compound & space group & case & experimental value & functional & remark & calculated minimum vertical band gap [eV] \\
\hline
trigonal MgZnO2 & #156 & (11-20)-oriented surface, 9.9 Å film & MgZnO2 (alloy, P63mc): band gap = 4.5 eV (film) & DFT (PBE) & - & 2.040 \\
GeO2 & P43212 & (001) surface, 7.3 Å film & bulk GeO2 (rutile, P42/mnm): band gap = 4.6 eV (single crystal, spectroscopic ellipsometry) & HSE06@PBE & - & 3.719 \\
CaCd2C3N6 & C2/m & (010) surface, 10.7 Å film & - & r2SCAN meta-GGA & - & 3.132 \\
orthorhombic RbTlTe & #62 & - & - & BLYP+D3(BJ) & - & 1.497 \\
NaCl-type TlI & - & - & TlI (Cmcm): band gap = 2.87 eV (single crystal, 2 K, polarised reflectance) & DFT-LDA & - & 1.994 \\
tetragonal BaZnAsF & #129 & (100)-oriented surface, 8.4 Å film & - & HSE06 hybrid DFT & - & 1.781 \\
rhombohedral GaAlO3 & #161 & (11-20)-oriented surface, 4.9 Å film & GaAlO3 (alloy, R-3c): band gap = 6.45 eV (film, XPS energy-loss onset) & DFT-LDA & - & 2.133 \\
chalcopyrite CdGeAs2 & I-42d & (110) surface, 6.3 Å film & bulk CdGeAs2 (I-42d): band gap = 0.53 eV & HSE06+D3(BJ) & - & 1.065 \\
trigonal In2AlP2As & #156 & (11-20)-oriented surface, 4.2 Å film & - & PW91 & - & 2.052 \\
Li2ClBr & P3m1 & (11-20) surface, 16.0 Å film & - & HSE06 hybrid DFT & - & 6.483 \\
La4N2S3 & Pnnm & - & - & HSE03 & - & 2.320 \\
rhombohedral Al2PSb & #160 & (11-20)-oriented surface, 16.6 Å film & - & DFT (PBE) & - & 0.957 \\
trigonal MgCdZnO3 & #156 & (11-20)-oriented surface, 9.4 Å film & - & DFT-LDA & - & 0.732 \\
MgCdZn3Se5 & Imm2 & (100) surface, 6.1 Å film & - & HSEsol & - & 2.628 \\
monoclinic InScO3 & #12 & (100)-oriented surface, 23.0 Å film & - & DFT-LDA & - & 2.120 \\
Mg3Zn2O5 & - & (100) slab, about 13 Å thick ({211} on the underlying cubic axes), with Sn for the outermost Zn & - & DFT (PBEsol) & - & 1.056 \\
Ba2SnO4 & - & (001) slab, about 13 Å thick, with Sr for the outermost Ba & - & HSE06@PBE & - & 4.188 \\
2H-WTe2 & #194 & freestanding sheet, 4 layers & - & HSE06@PBE & doubtful: the step to a band edge, which was taken from another method's bands, may not hold here & 1.467 \\
trigonal MgBeO2 & #156 & - & - & DFT (PBEsol) & - & 4.492 \\
monoclinic WMoS3Se & #8 & - & - & HSE06@PBE & - & 2.054 \\
LiGaO2 & Pna21 & (100) surface, 10.8 Å film & bulk LiGaO2 (orthorhombic, Pna21): band gap = 5.6 eV & DFT-LDA & - & 1.924 \\
sphalerite ZnTe & - & (110)-oriented surface, 10.9 Å film & bulk ZnTe (cubic, F-43m): band gap = 2.25 eV (300 K) & PBE0@PBE & - & 3.132 \\
monoclinic AlTaO4 & #12 & (110)-oriented surface, 7.2 Å film & - & DFT-LDA & - & 3.948 \\
hexagonal YSeH & #187 & (11-20)-oriented surface, 3.8 Å film & - & DFT (PBEsol) & - & 0.868 \\